DFT results

* ZrNbCAs [P-3m1]: DFT (r2SCAN) electrical resistivity due to phonon scattering at 300 K in the direction of highest conductivity, calculated with r²SCAN 20.38 μΩ·cm, r2SCAN electrical resistivity anisotropy ratio (max/min) 1.09, r2SCAN electron-phonon resistivity at 77 K in the Ziman approximation 1.95 μΩ·cm, phonon-limited temperature coefficient of resistivity α (r2SCAN, 300 K) 0.42 % per K, Drude mean free time of electrons at 300 K from the r2SCAN functional 24.2 fs, intraband plasma energy at the r2SCAN level 3.10 eV
* CsCl-type LaTl [Pm-3m]: DFT (r2SCAN) electrical resistivity due to phonon scattering at 300 K in the direction of highest conductivity, calculated with r²SCAN 55.54 μΩ·cm
* LaZnGa3 [I-4m2]: DFT (r2SCAN) electrical resistivity due to phonon scattering at 300 K in the direction of highest conductivity, calculated with r²SCAN 25.61 μΩ·cm, r2SCAN electrical resistivity anisotropy ratio (max/min) 2.13, electron-phonon resistivity at 77 K in the Ziman approximation 6.45 μΩ·cm, phonon-limited temperature coefficient of resistivity α (r2SCAN, 300 K) 0.346 % per K, Drude mean free time of electrons at 300 K from the r2SCAN functional 11.0 fs, intraband plasma energy at the r2SCAN level 3.78 eV
* LiGa2Al2 [I4/mmm]: DFT (r2SCAN) electrical resistivity due to phonon scattering at 300 K in the direction of highest conductivity, calculated with r²SCAN 8.47 μΩ·cm, r2SCAN electrical resistivity anisotropy ratio (max/min) 3.67, r2SCAN electron-phonon resistivity at 77 K in the Ziman approximation 1.69 μΩ·cm, phonon-limited temperature coefficient of resistivity α (r2SCAN, 300 K) 0.37 % per K, Drude mean free time of electrons at 300 K from the r2SCAN functional 14.8 fs, intraband plasma energy at the r2SCAN level 5.44 eV
* hexagonal Pd2Ge: DFT (r2SCAN) electrical resistivity due to phonon scattering at 300 K in the direction of highest conductivity, calculated with r²SCAN 14.08 μΩ·cm, r2SCAN electrical resistivity anisotropy ratio (max/min) 1.3, r2SCAN electron-phonon resistivity at 77 K in the Ziman approximation 3.46 μΩ·cm, phonon-limited temperature coefficient of resistivity α (r2SCAN, 300 K) 0.35 % per K, electron mean free time in the Drude model at 300 K 12.3 fs, intraband plasma energy at the r2SCAN level 4.89 eV
* A15 V3Ir: DFT (r2SCAN) electrical resistivity due to phonon scattering at 300 K in the direction of highest conductivity, calculated with r²SCAN 16.84 μΩ·cm, r2SCAN electrical resistivity anisotropy ratio (max/min) 1, r2SCAN electron-phonon resistivity at 77 K in the Ziman approximation 1.54 μΩ·cm, temperature coefficient of the phonon-limited resistivity at 300 K 0.40 % per K, Drude mean free time of electrons at 300 K from the r2SCAN functional 18.3 fs, intraband plasma energy at the r2SCAN level 3.98 eV
* BaAgPb [P-6m2]: DFT (r2SCAN) electrical resistivity due to phonon scattering at 300 K in the direction of highest conductivity, calculated with r²SCAN 53.29 μΩ·cm
* YNiH3 [Pm-3m]: DFT (r2SCAN) electrical resistivity due to phonon scattering at 300 K in the direction of highest conductivity, calculated with r²SCAN 61.21 μΩ·cm, r2SCAN electrical resistivity anisotropy ratio (max/min) 1, r2SCAN electron-phonon resistivity at 77 K in the Ziman approximation 10.56 μΩ·cm, phonon-limited temperature coefficient of resistivity α (r2SCAN, 300 K) 0.41 % per K, Drude mean free time of electrons at 300 K from the r2SCAN functional 19.9 fs, intraband plasma energy at the r2SCAN level 2.00 eV
* LuPtSn [F-43m]: DFT (r2SCAN) electrical resistivity due to phonon scattering at 300 K in the direction of highest conductivity, calculated with r²SCAN 32.46 μΩ·cm, r2SCAN electrical resistivity anisotropy ratio (max/min) 1, r2SCAN electron-phonon resistivity at 77 K in the Ziman approximation 6.40 μΩ·cm, phonon-limited temperature coefficient of resistivity α (r2SCAN, 300 K) 0.35 % per K, electron mean free time in the Drude model at 300 K 7.6 fs, intraband plasma energy at the r2SCAN level 4.47 eV
* LiPdPtZn [F-43m]: DFT (r2SCAN) electrical resistivity due to phonon scattering at 300 K in the direction of highest conductivity, calculated with r²SCAN 3.45 μΩ·cm, r2SCAN electrical resistivity anisotropy ratio (max/min) 1, r2SCAN electron-phonon resistivity at 77 K in the Ziman approximation 0.60 μΩ·cm, phonon-limited temperature coefficient of resistivity α (r2SCAN, 300 K) 0.37 % per K, Drude mean free time of electrons at 300 K from the r2SCAN functional 32.5 fs, intraband plasma energy at the r2SCAN level 6.61 eV
* Th2PoTe [Fm-3m]: DFT (r2SCAN) electrical resistivity due to phonon scattering at 300 K in the direction of highest conductivity, calculated with r²SCAN 9.26 μΩ·cm, r2SCAN electrical resistivity anisotropy ratio (max/min) 1, r2SCAN electron-phonon resistivity at 77 K in the Ziman approximation 1.89 μΩ·cm, phonon-limited temperature coefficient of resistivity α (r2SCAN, 300 K) 0.345 % per K, Drude mean free time of electrons at 300 K from the r2SCAN functional 32.6 fs, intraband plasma energy at the r2SCAN level 4.03 eV
* NbN [P-62m]: DFT (r2SCAN) electrical resistivity due to phonon scattering at 300 K in the direction of highest conductivity, calculated with r²SCAN 13.70 μΩ·cm, r2SCAN electrical resistivity anisotropy ratio (max/min) 1.12, electron-phonon resistivity at 77 K in the Ziman approximation 0.94 μΩ·cm, phonon-limited temperature coefficient of resistivity α (r2SCAN, 300 K) 0.46 % per K, Drude mean free time of electrons at 300 K from the r2SCAN functional 37.0 fs, intraband plasma energy at the r2SCAN level 3.05 eV [lab value: NbN (Fm-3m): plasma energy 10.6 eV (film, ellipsometry)]